Task: estimate the DFT-PBE result for a (001)-oriented surface of monoclinic MgCaO4 in P2_1/c (5.2 Å slab).
Answer: electron affinity (EA) 1.30 eV

Task: estimate the rVV10 result for an isolated sheet of 2H-PbI2 (layer count 1).
Answer: electron affinity (EA) 3.96 eV

Experiment gives SiO2 (phase not stated) an electron affinity of 0.9 eV.
Task: estimate the HSE06@PBE result for a (100)-oriented surface of rutile-type SiO2 (18.9 Å slab).
Answer: electron affinity (EA) 3.25 eV

Task: estimate the LAK result for a (100)-oriented surface of rutile GeO2 in P4_2/mnm (6.6 Å slab).
Answer: electron affinity (EA) 5.72 eV

Task: estimate the LAK result for the (0001) surface of β-Sn3N4 in P63/m (3.5 Å film).
Answer: electron affinity (EA) 4.87 eV

Q: What does DFT-r2SCAN give for the (110) surface of TiSnS4 in Imma (10.2 Å film)?
A: The electron affinity (EA) is 5.43 eV.

Q: What does HSE06@PBE give for a (11-20)-oriented surface of hexagonal Cs3HBr2 in P-6m2 (7.3 Å slab)?
A: The electron affinity (EA) is 1.09 eV.

Q: What does PBE0@PBE give for an isolated sheet of monoclinic ordered InSe0.5S0.5 in C2/m (2L)?
A: The electron affinity (EA) is 3.36 eV.

Q: What does DFT-PBEsol give for the (11-20) surface of TaGe2Sb in R3m (3.7 Å film)?
A: The electron affinity (EA) is 4.42 eV.

Q: What does PBE0@PBE give for an isolated sheet of rhombohedral WSTe in R3m (2L) (remark: doubtful)?
A: The electron affinity (EA) is 2.49 eV.

Task: estimate the DFT (LDA) result for a sheet of BiSbTe3 in R3m (1 layer).
Answer: electron affinity (EA) 4.55 eV

Task: estimate the DFT-PBEsol result for a (11-20)-oriented surface of trigonal Pb3C2Ge in P3m1 (7.8 Å slab).
Answer: electron affinity (EA) 4.19 eV

Measurements on SnSe (orthorhombic (GeS-type, Pnma)) find an electron affinity of 4.03 eV ((100) face, photoemission plus optical absorption).
Q: What does DFT-r2SCAN give for a (001)-oriented surface of rock-salt SnSe in Fm-3m (12.1 Å slab)?
A: The electron affinity (EA) is 3.57 eV.

Task: estimate the PBE+D3 result for a (11-20)-oriented surface of trigonal ordered InP0.5Sb0.5 in P3m1 (6.7 Å slab).
Answer: electron affinity (EA) 4.26 eV

Q: What does DFT-PBE give for a (11-20)-oriented surface of rhombohedral MgSrSeTe in R3m (4.3 Å slab)?
A: The electron affinity (EA) is 2.64 eV.

Task: estimate the DFT-PBEsol result for a (100)-oriented surface of orthorhombic TiSiO4 in Cmmm (12.5 Å slab).
Answer: electron affinity (EA) 6.37 eV

Task: estimate the revPBE result for the (11-20) surface of ScInAlN3 in P3m1 (6.2 Å film).
Answer: electron affinity (EA) 3.73 eV

Q: What does PBE0@PBE give for a (110)-oriented surface of zinc-blende Si0.5Ge0.5 (d_slab = 4.0 Å, hydrogen termination)?
A: The electron affinity (EA) is 2.21 eV.

Q: What does DFT-PBE give for a (001)-oriented surface of monoclinic AlInO3 in C2/m (17.6 Å slab)?
A: The electron affinity (EA) is 5.32 eV.

Q: What does DFT-r2SCAN give for a (11-20)-oriented surface of rhombohedral ordered Ga0.2Al0.8P in R3m (7.7 Å slab)?
A: The electron affinity (EA) is 4.33 eV.

Task: estimate the HSE06+D3(BJ) result for an isolated sheet of Ga4Te2SeS (remark: doubtful).
Answer: electron affinity (EA) 3.70 eV

Task: estimate the DFT-PBE result for an isolated sheet of hexagonal WO2 in P6_3/mmc (3L).
Answer: electron affinity (EA) 5.08 eV

Q: What does revPBE+D3 give for a (110)-oriented surface of antifluorite Na2S in Fm-3m (11.6 Å slab)?
A: The electron affinity (EA) is 2.12 eV.

Q: What does DFT-PBEsol give for a (110)-oriented surface of zinc-blende CdO (7.2 Å slab)?
A: The electron affinity (EA) is 5.17 eV.

Q: What does MS2 give for a (11-20)-oriented surface of rhombohedral AuLaO2 in R-3m (7.8 Å slab)?
A: The electron affinity (EA) is 1.82 eV.

Q: What does DFT (LDA) give for an isolated sheet of monoclinic ordered GaTe0.5Se0.5 in Cm (layer count 1) (remark: doubtful)?
A: The electron affinity (EA) is 4.30 eV.

Task: estimate the PBE0@PBE result for a (100)-oriented surface of orthorhombic ordered Ga0.6Al0.4As in Imm2 (4.1 Å slab).
Answer: electron affinity (EA) 3.10 eV

Q: What does DFT-PBEsol give for the (11-20) surface of InGaSb2 in P3m1 (4.5 Å film)?
A: The electron affinity (EA) is 3.58 eV.

Task: estimate the DFT-HSE06 result for a (100)-oriented surface of orthorhombic ordered In0.8Ga0.2As in Imm2 (8.6 Å slab).
Answer: electron affinity (EA) 3.90 eV

Task: estimate the DFT (LDA) result for a (001)-oriented surface of alpha-ReCsO4 in I4_1/amd (11.0 Å slab).
Answer: electron affinity (EA) 3.54 eV

As measured, the (110) surface of GaP (F-43m) has an electron affinity of 3.45 eV (single crystal, (110) face, cleaved surface, approximate preliminary value, photoemission).
Q: What does PBE+D3 give for a (110)-oriented surface of 3C-GaP (9.7 Å slab)?
A: The electron affinity (EA) is 4.13 eV.

Task: estimate the PBE+D3 result for a (110)-oriented surface of cubic GaAgCs2F6 in Fm-3m (9.5 Å slab).
Answer: electron affinity (EA) 3.72 eV